DFT results

NaNbO3 [Pm-3m] / DFT-r2SCAN / cell volume per atom: 12.3 Å^3/atom; vs lab value: volume 12.24 Å³/atom (diffraction)
rock-salt GeS / DFT (LDA) / cell volume per atom: 18.5 Å^3/atom; vs lab value: GeS (Pnma): volume 20.54 Å³/atom (diffraction)
B2 RuZr / DFT-PBEsol / cell volume per atom: 16.9 Å^3/atom; vs lab value: volume 17.16 Å³/atom (diffraction)
SnAg2Tl2S4 [Ibam, orthorhombic] / DFT-PBE / cell volume per atom: 26.6 Å^3/atom
Cd2SSe [R3m, rhombohedral], +1% (0001) biaxial strain / Stillinger-Weber (force field) / cell volume per atom: 26.6 Å^3/atom
CuAu-type BiNa / DFT-PBE / cell volume per atom: 29.3 Å^3/atom
GaAlB2N4 [Amm2, orthorhombic], +1% strain applied along the [001] axis / DFT-PBEsol / cell volume per atom: 8.2 Å^3/atom
Ba2OI2 [Cmmm], -1% uniaxial strain along [010] / DFT-PBE / cell volume per atom: 35.9 Å^3/atom
In5P2As3 [Imm2, orthorhombic] / GFN1-xTB (tight binding) / cell volume per atom: 27.4 Å^3/atom
Zr2Hf3CN4 [Immm, orthorhombic], +2.4% (001) biaxial strain / MACE-MPA-0 (machine-learned potential) / cell volume per atom: 12.4 Å^3/atom
NiRuSi4 [R-3m, rhombohedral], at 4 GPa / SevenNet-0 (machine-learned potential) / cell volume per atom: 13.9 Å^3/atom
PdCo [R-3m, rhombohedral] / DFT-PBE / cell volume per atom: 13.4 Å^3/atom
Mo2TaTi [P4/mmm, tetragonal] / DFT-PBEsol / cell volume per atom: 15.8 Å^3/atom
CoNiSi4 [P4/mmm], at 3 GPa / GFN1-xTB (tight binding) / cell volume per atom: 13.8 Å^3/atom
Al4Cu3LiO8 [C2, monoclinic], -0.5% (010) biaxial strain / SevenNet-l3i5 (machine-learned potential) / cell volume per atom: 11.7 Å^3/atom
PdBrI [R3m, rhombohedral] / rev-vdW-DF2 / cell volume per atom: 26.2 Å^3/atom
Zr2GeSiO8 [P3, trigonal], +1.5% strain applied along the [11-20] axis / CHGNet 0.3.0+D3(BJ) (machine-learned potential) / cell volume per atom: 24.3 Å^3/atom
TiZrSr2O6 [P4/mmm, tetragonal] / DFT-PBE / cell volume per atom: 13.5 Å^3/atom
BiSbSe2 [P3m1, trigonal] / PBE+D3(BJ) / cell volume per atom: 28.0 Å^3/atom
WC [P63mc] / DFT-PBEsol / cell volume per atom: 12.5 Å^3/atom; vs lab value: WC (P-6m2): volume 10.38 Å³/atom (300 K, diffraction)
Gd8BiSb5 [I-4] / PBE+U / cell volume per atom: 29.5 Å^3/atom
CuInH2O2 [C2, monoclinic] / DFT-PBEsol / cell volume per atom: 11.4 Å^3/atom
Al2NiTa [I4/mmm, tetragonal] / DFT-PBEsol / cell volume per atom: 14.5 Å^3/atom
AlScYN3 [I4mm, tetragonal] / PET-OMat-S (machine-learned potential) / cell volume per atom: 12.0 Å^3/atom
defect chalcopyrite Al2CdSe4 [I-4, tetragonal], +1.6% (001) biaxial strain / SevenNet-0 (machine-learned potential) / cell volume per atom: 27.3 Å^3/atom; vs lab value: unstrained Al2CdSe4 (I-4): volume 25.20 Å³/atom (diffraction)
NbAsO5 [P4/nmm, tetragonal] / DFT-PBE / cell volume per atom: 13.6 Å^3/atom
In6PAs2Sb3 [Cm, monoclinic], +0.5% (100) biaxial strain / DFT-PBE / cell volume per atom: 26.9 Å^3/atom
NiGd [Cmcm, orthorhombic], -2.4% strain applied along the [001] axis / MACE-MPA-0 (machine-learned potential) / cell volume per atom: 20.7 Å^3/atom; vs lab value: unstrained NiGd (Cmcm): volume 20.66 Å³/atom (diffraction)
cubic perovskite MoPbO3 [Pm-3m, cubic] / PBEsol+U / cell volume per atom: 12.6 Å^3/atom
Zr2SnSrO6 [Pmm2, orthorhombic] / MACE-MPA-0 (machine-learned potential) / cell volume per atom: 15.0 Å^3/atom
CuPt-ordered AlGaAs2 [R3m, rhombohedral] / SCAN / cell volume per atom: 22.7 Å^3/atom
hcp Y, -1.2% (0001) biaxial strain / MEAM (force field) / cell volume per atom: 32.7 Å^3/atom; vs lab value: unstrained Y (P63/mmc): volume 33.01 Å³/atom (diffraction)